When Fe$_{2}$AgIn$_{3}$ (space group P4/mmm, #123) is calculated with r2SCAN, the DOS near E$_{F}$ (about ±0.2 eV) is 0.647 states/eV per atom, the spin polarization around the Fermi energy is -57.97 % and the largest on-site spin moment is 2.544 μB.

When Fe$_{2}$Pt$_{2}$Ni$_{5}$ (space group C2/m, #12) is calculated with PBEsol, the net spin moment is 1.05 μB/atom.

When InB$_{3}$NP$_{3}$ (space group Pm, #6) is calculated with LDA, the DOS near E$_{F}$ (about ±0.2 eV) is 0.210 states/eV per atom.

We ran PBEsol on Y$_{2}$OsPt$_{3}$Si$_{4}$ (space group P-4m2, #115) ((001) in-plane biaxial strain of +2.4%) and found that its computed bandgap energy is 0.00 eV.

When C$_{7}$H$_{7}$BrN$_{2}$S (space group P-1, #2) (pressure: 1 GPa) is calculated with HSE06+D3, the volume is 11.1 A^3/atom. As measured, C7H7BrN2S (P-1) at ambient pressure has a volume of 11.90 Å³/atom (100 K, diffraction).

When SnTe$_{3}$ (space group P4/nmm, #129) is calculated with r2SCAN-L, the DOS near E$_{F}$ (about ±0.2 eV) is 0.469 states/eV per atom.

When NaAg3HfTe4 (space group P-43m) (+0.8% uniaxial strain along [001]) is calculated with HSE06, the computed bandgap energy is 2.40 eV.

We ran TM on Au$_{3}$Sn (space group Fm-3m, #225) and found that its formation energy from the elements is -0.05 eV atom⁻¹.

We ran PBEsol on Mg$_{4}$La$_{4}$Zn$_{3}$CdIn$_{4}$ (space group P-43m, #215) and found that its bulk modulus is 54 GPa.

When LuCoGe$_{3}$ (space group I4mm, #107) is calculated with HSE06, the lowest zone-center optical phonon frequency (negative if imaginary) is 79.85 cm⁻¹.

We ran BEEF-vdW on Mn3Fe3Co2Ni2 (space group P4mm) (remark: doubtful) and found that its volume is 11.3 A^3/atom.

We ran LDA on HfZr$_{2}$Pt$_{4}$Ge$_{2}$Si$_{2}$ (space group Immm, #71) (remark: doubtful: it includes the strain energy of another functional's geometry) and found that its formation energy from the elements is -0.96 eV atom⁻¹.

We ran PET-OMat-S (machine-learned potential) on SnCd$_{3}$S$_{4}$ (space group Pm, #6) and found that its bulk modulus is 34 GPa.

When tantalum arsenide (TaAs) (space group I4$_{1}$md, #109) (uniaxially strained by +2% along [100], zero transverse strain) is calculated with r2SCAN+D3(BJ)-ATM, the computed bandgap energy is 0.00 eV.

We ran HSE06 on Ti$_{2}$CrN$_{3}$ (space group I4/mmm, #139) ((001) in-plane biaxial strain of -2.25%) and found that its computed bandgap energy is 0.00 eV.

We ran HSE06+D3 on C$_{2}$H$_{6}$Zn (space group P2$_{1}$/c, #14) (pressure: 1 GPa) and found that its longest center-to-vertex distance in the C coordination polyhedron is 1.093 Å and its volumetric change is -9.346 %.

We ran LDA on C$_{7}$H$_{6}$ClNO$_{2}$ (space group P-1, #2) (pressure: 1.5 GPa) (remark: doubtful) and found that its CBM effective mass is 4.44 m_e.

We ran optPBE-vdW on Ba$_{3}$Au$_{2}$Zn$_{2}$P$_{4}$ (space group P-3m1, #164) and found that its formation energy from the elements is -0.83 eV atom⁻¹.

We ran HSE12s on Ca$_{3}$Ta$_{2}$O$_{3}$Se$_{4}$ (space group P6$_{3}$, #173) and found that its computed bandgap energy is 0.00 eV.

We ran r2SCAN on Hf$_{2}$Ti$_{2}$Si$_{3}$ (space group C2/m, #12) and found that its volume is 16.6 A^3/atom.

When NbV$_{2}$P (space group Cmcm, #63) ((001) in-plane biaxial strain of -1%) is calculated with PBEsol, the volume is 13.6 A^3/atom.

We ran r2SCAN+D3(BJ) on C16H4F6P2Se2 (space group P-1) (at 3 GPa) (remark: doubtful: the cell isn't fully relaxed) and found that its CBM effective mass is 2.69 m_e.

We ran WC on In$_{2}$Al$_{4}$As$_{5}$P (space group P3m1, #156) and found that its computed bandgap energy is 0.72 eV.

We ran PBEsol on VSi (space group P2$_{1}$3, #198) and found that its bulk modulus is 192 GPa.